DFT results

Q: What does PBEsol give for MnCdV2O7 (C2) (remark: not the ground state)?
A: The magnetization M is 0.45 μ_B/atom.

Q: What does PBEsol give for the (001) surface of MoCrSi2 (P21) (9.4 Å film)?
A: The mean nearest-neighbour distance is 2.400 angstrom, the distance between the top and bottom atomic planes of the slab is 7.733 angstrom and the minimum interatomic distance is 2.353 angstrom.

Q: What does r²SCAN give for Pd3Ag(100) surface (I4/mmm) (7.8 Å thick film) (remark: doubtful)?
A: The electronic density of states near the Fermi level (within about 0.2 eV) is 1.118 states/eV per atom.

Q: What does PBE give for oP10-FeB4(001) surface (4.5 Å thick film) (remark: doubtful)?
A: The mean nearest-neighbour distance is 1.723 angstrom, the distance between the top and bottom atomic planes of the slab is 2.816 angstrom and the minimum interatomic distance is 1.654 angstrom.

Q: What does MACE-MPA-0+D3(BJ) (machine-learned potential) give for Hf4As2O4BrCl (P1)?
A: The Hill shear modulus is 43.49 GPa, the modulus of elasticity (Hill average) is 117.0 GPa, the highest Γ-point phonon frequency of the simulation cell is 506.0 cm⁻¹, the energy of mixing ΔE_mix (reference states: Hf2AsO2Cl and Hf2AsO2Br, both in space group P21) is 1.521 meV per atom, the Poisson's ratio (Hill) is 0.345 and the longitudinal acoustic velocity (polycrystalline average) is 4.499 km/s.

Q: What does PBE give for cubic PdSe2(001) surface (6.3 Å thick film)?
A: The work function φ is 5.11 eV.
In the lab, PdSe2 (puckered pentagonal layered, Pbca) shows a work function of 4.88 eV (film, 20 layers, Kelvin probe force microscopy).

Task: estimate the PBEsol result for a neutral Hf vacancy in HfZrN2F2 (P-4m2) (24-atom cell).
Answer: mean outward relaxation of the nearest neighbours around the defect 0.135 angstrom and displacement d_max of the most displaced host atom 0.557 angstrom

Task: estimate the MACE-MPA-0 (machine-learned potential) result for neutral v_Mn in LaMnSi (P4/nmm) (24-site supercell, all Δμ = 0 relative to the elemental phases).
Answer: defect formation enthalpy ΔHf 1.18 eV

Task: estimate the PBE result for LaCu2InO4(010) surface (C2/m) (5.5 Å thick film).
Answer: mean nearest-neighbour distance 1.918 angstrom, distance between the top and bottom atomic planes of the slab 3.610 angstrom and minimum interatomic distance 1.801 angstrom

Task: estimate the BLYP result for rock-salt TiN(110) surface (6.0 Å thick film) (remark: doubtful: it includes the strain energy of another functional's geometry).
Answer: E_surf 2.28 J/m^2

Q: What does SCAN give for NaAlSi (P4/nmm) (remark: doubtful: the average over energy may be far from the value at the Fermi level itself, and can even change the other way)?
A: The electronic density of states near the Fermi level (within about 0.4 eV) is 0.112 states/eV per atom.

Q: What does PBE give for a sheet of Hf2ZrS6 (C2/m) (2 layers)?
A: The directional harmonic mean hole mass ⟨1/mh*⟩⁻¹ is 0.259 m0.